First-principles data

| Crystal | Space group | observed | Functional | Remark | Computed VBM–CBM gap [eV] |
|---|---|---|---|---|---|
| Cs2SiS3 | #12 | - | HSE06 | - | 4.0 |
| MgPtAu2O4 | #12 | - | HSE06 | - | 1.4 |
| Na5TaO5 | C2/c | - | HSE06 | - | 4.1 |
| Ba5Sb2O2 | P4/mmm | - | HSE06 | - | 0.9 |
| LaCrTeO6 | #163 | - | r2SCAN+U | - | 3.2 |
| ZnCo2S4 | #227 | - | HSE06 | - | 1.7 |
| Ag6(TeO6)(O2) | R-3 | - | HSE06 | - | 0.7 |
| Cs2GeF6 | Fm-3m | - | HSE06 | - | 8.8 |
| Nb4CoSi | #124 | band gap 0 eV (a metal, no gap) | PBEsol | - | 0.0 |
| Pr3GaO6 | #36 | - | HSE06 | 4f levels left out | 5.3 |
| Y2O2(CN2) | #164 | - | rev-vdW-DF2 | - | 3.8 |
| MgTe | #216 | band gap 3.4 eV (zincblende, direct, low temperature) | HSE06 | - | 3.3 |
| Sr4Nb2O9 | #14 | - | HSE06 | - | 4.8 |
| Li2CdGeTe4 | #121 | - | HSE06 | - | 1.6 |
| AgCu2SbSe4 | I-4 | - | HSE06 | - | 0.0 |
| Ca4ZnO5 | R-3m | - | DD-RSH-CAM with spin-orbit coupling | - | 6.3 |
| Ca2Ti3O8 | #12 | - | r2SCANh | - | 4.2 |
| Dy2ZnS4 | #62 | Dy2ZnS4 (orthorhombic): band gap 3.1 eV | HSE06 | 4f levels left out | 3.3 |
| NiAuGe2 | #164 | - | r2SCAN | - | 0.0 |
| ZnBe2Se3 | #36 | - | HSE06 | - | 4.0 |
| K2Nb3Cl9 | C2/m | - | HSE06 | - | 1.6 |
| ZnSnSb2 | #122 | band gap 0.4 eV (chalcopyrite) | HSE06 | - | 0.6 |
| BaCu2SiS4 | #121 | - | r2SCAN+rVV10 | - | 1.5 |
| Sc4SiSe3 | I4/mmm | - | r2SCAN | - | 0.0 |
| Ta4CN3 | #221 | - | r2SCAN | - | 0.0 |
| LaTc2Ge2 | #12 | - | r2SCAN | - | 0.0 |
| Ti8N2H | #12 | - | r2SCAN | - | 0.0 |
| Li6ZnCl8 | Fm-3m | - | HSE06 | - | 6.0 |
| Ta3CoAl2C | #227 | - | r2SCAN | - | 0.0 |
| ZnAlON | #33 | - | r2SCAN | - | 2.6 |
| B2CS | I-42d | - | DD-r2SCANH | - | 2.4 |
| perovskite HoScO3 | - | HoScO3 (Pnma): band gap 5.95 eV (film, ellipsometry) | HSE06 | 4f levels left out | 6.4 |